Task: estimate the HISS result for a RhAl3S6(11-20) slab [R-3] (9.0 Å thin film).
Answer: calculated energy band gap 1.94 eV

Q: What does HSE06 give for a LaSc2Al2(100) slab [P4/mbm] (8.5 Å thin film)?
A: The calculated energy band gap is 0.00 eV.

Q: What does TM give for hexagonal perovskite barium nickelate?
A: The calculated energy band gap is 1.37 eV.

Task: estimate the HSE06 result for an ordered In0.75Al0.25Sb(11-20) slab [P3m1] (11.3 Å thin film).
Answer: calculated energy band gap 1.43 eV

Task: estimate the PBEsol result for an AuAg(001) slab [Pmma] (20.0 Å thin film).
Answer: calculated energy band gap 0.00 eV

Task: estimate the r2SCAN0 result for Ca2MgAsSb [Cmc21].
Answer: calculated energy band gap 2.58 eV

Q: What does PBEsol give for the (110) surface of HfGe [Cmcm] (10.4 Å film)?
A: The calculated energy band gap is 0.00 eV.
Experiment gives bulk HfGe (Pnma) a band gap of 0 eV (metallic, no gap).

Q: What does HSE06 give for La4Pd2Sn5 [C2/m]?
A: The calculated energy band gap is 0.00 eV.

Task: estimate the r2SCAN result for SrLa3Pd4As4 [C2/m].
Answer: calculated energy band gap 0.00 eV

Q: What does HSE03 give for a CoPd5(100) slab [Cmmm] (7.6 Å thin film)?
A: The calculated energy band gap is 0.00 eV.

Q: What does evGW0@PBEsol give for alpha-MgCl2 [R-3m]?
A: The calculated energy band gap is 8.36 eV.
When it is measured, the band gap is 7.5 eV (estimated from Cl K X-ray emission and absorption spectra).

Task: estimate the HSE06 result for an ordered ZnSe0.5Te0.5(010) slab [Cm] (4.1 Å thin film).
Answer: calculated energy band gap 3.32 eV
Experiment gives bulk ZnSe0.5Te0.5 (alloy, F-43m) a band gap of 2.3 eV.

Q: What does HSE06 give for WSnS4 [Pmmn]?
A: The calculated energy band gap is 0.00 eV.

Task: estimate the LDA result for Ir3Co4 [P-1].
Answer: calculated energy band gap 0.00 eV

Q: What does SG4 give for Ag2ZnZrSe4 [Fmm2]?
A: The calculated energy band gap is 0.92 eV.

Task: estimate the HSE06 result for an Y2Al3Si2(001) slab [C2/m] (6.4 Å thin film).
Answer: calculated energy band gap 0.00 eV